{"compound": "Ti5Al2CN2", "space_group": "R-3m", "method": "r2SCAN", "formation energy [eV per atom]": -1.2}
{"compound": "C4H11NO2S", "space_group": "Pmn21", "method": "HSE06+D3", "remark": "doubtful: two programs disagree under rVV10", "length of lattice vector c [Å]": 6.372, "lab value": "a = 7.733, b = 6.629, c = 6.587 Å (100 K, diffraction, on the paper's own axes)"}
{"compound": "Sr2Pd4As3Pb", "space_group": "P-4m2", "method": "LDA", "remark": "doubtful: it includes the strain energy of another functional's geometry", "formation energy [eV per atom]": -0.7}
{"compound": "C5H13N3O3", "space_group": "P-1", "system": "+2% (001) biaxial strain, out-of-plane dimension fixed", "method": "r2SCAN+D3(BJ)", "energy relative to the unstrained structure [meV atom⁻¹]": 1.030, "average in-plane stress (σ_xx + σ_yy)/2 (tensile > 0) [GPa]": 0.921}
{"compound": "Al3B5N8", "space_group": "P-6m2", "system": "at 8 GPa", "method": "MACE-MPA-0+D3(BJ) (machine-learned potential)", "mean atomic volume [Å^3/atom]": 9}
{"compound": "LaCoNiGa5", "space_group": "C2", "method": "HSE06", "density of electronic states g(E) within roughly 0.4 eV on either side of the Fermi level [states/eV per atom]": 0.299}
{"compound": "Sr2ZnO2Cl2", "space_group": "C2/m", "method": "DD-r2SCANH", "calculated minimum direct energy gap [eV]": 7.032}
{"compound": "WTi2Mo2C5", "space_group": "R3m", "system": "-3.6% (0001) biaxial strain, out-of-plane dimension fixed", "method": "PET-OMat-S (machine-learned potential)", "energy relative to the unstrained structure [meV atom⁻¹]": 59.07, "average in-plane stress (σ_xx + σ_yy)/2 (tensile > 0) [GPa]": -27.75}
{"compound": "InNbF8", "space_group": "Amm2", "method": "GW (G₀W₀@PBEsol)", "strong optical absorption onset E_onset at 10 μm⁻¹ [eV]": 9.126, "power reflection coefficient at 589 nm [%]": 4.315, "n(589 nm)": 1.524, "589 nm extinction coefficient": 0.000, "n(193 nm)": 1.633, "193 nm extinction coefficient": 0.000}
{"compound": "HfSi5N8", "space_group": "I-4", "method": "PET-OMAD-S (machine-learned potential)", "formation energy [eV per atom]": -1.1}
{"compound": "Cu7Ag", "space_group": "Fm-3m", "method": "HSE06", "calculated energy band gap [eV]": 0.0}
{"compound": "TaCr8", "space_group": "I4/mmm", "system": "[100], [001] shear strain component = +1.12%", "method": "PBEsol", "density of electronic states g(E) within roughly 0.2 eV on either side of the Fermi level [states/eV per atom]": 0.620, "energy relative to the unstrained structure [meV atom⁻¹]": 0.418, "stress in shear [GPa]": 1.018}
{"compound": "beta-SnS", "space_group": "Cmcm", "system": "+2% biaxial strain in the (010) plane", "method": "optB88-vdW", "hole effective mass m_h* harmonically averaged over directions [m_0]": 0.160, "energy relative to the unstrained structure [meV atom⁻¹]": 7.355, "average in-plane stress (σ_xx + σ_yy)/2 (tensile > 0) [GPa]": 2.191, "lab value": "unstrained SnS (orthorhombic, Pnma): hole mass = 0.95 m_e (density-of-states)"}
{"compound": "AgCrF5", "space_group": "Immm", "system": "spins ferromagnetic", "method": "r2SCAN", "remark": "doubtful: the average over energy may be far from the value at the Fermi level itself, and can even change the other way", "density of electronic states g(E) within roughly 0.4 eV on either side of the Fermi level [states/eV per atom]": 0.504}
{"compound": "HfTa2VC3", "space_group": "R3m", "method": "RPA@r2SCAN", "formation energy [eV per atom]": -0.7}
{"compound": "SbSe2", "space_group": "C2/m", "system": "starting from the C2 structure", "method": "TASK", "calculated minimum direct energy gap [eV]": 1.404}
{"compound": "YCr4C4", "space_group": "I4/m", "method": "PBEsol", "density of electronic states g(E) within roughly 0.2 eV on either side of the Fermi level [states/eV per atom]": 0.844, "spin polarization near the Fermi level [%]": 2.33, "largest atomic spin magnetic moment [μ_B]": 0.075}
{"compound": "Cd4SnS4Te", "space_group": "R3m", "method": "MACE-MPA-0 (machine-learned potential)", "Voigt–Reuss–Hill shear modulus [GPa]": 20.54, "modulus of elasticity (Hill average) [GPa]": 55.14, "C11 [GPa]": 80.99, "C12 [GPa]": 48.26, "C13 [GPa]": 44.46, "C33 [GPa]": 88.06}
{"compound": "CsTl2NbTe4", "space_group": "I-42m", "method": "r2SCAN", "remark": "doubtful", "average electron effective mass [m_0]": 1.02}
{"compound": "CuIn5S4Se4", "space_group": "P-42m", "method": "M06", "calculated energy band gap [eV]": 1.9, "lab value": "CuIn5S4Se4 (phase not stated): band gap = 1.3 eV (film, spray pyrolysis)"}
{"compound": "ordered Ba0.5Sr0.5Co2P4", "space_group": "P4/mmm", "method": "SOGGA", "density of electronic states g(E) within roughly 0.4 eV on either side of the Fermi level [states/eV per atom]": 0.562}
{"compound": "Zr8Ru3Zn", "space_group": "P4/mmm", "method": "HSE06", "remark": "without LO-TO splitting", "ω_max(Γ) [cm⁻¹]": 257}
{"compound": "BeZn3SSe3", "space_group": "Cm", "method": "PET-OMat-S (machine-learned potential)", "formation energy [eV per atom]": -0.7}
{"compound": "perovskite KZnF3", "space_group": "Pm-3m", "system": "-1.2% biaxial strain in the (110) plane", "method": "PBEsol", "average electron effective mass [m_0]": 0.44}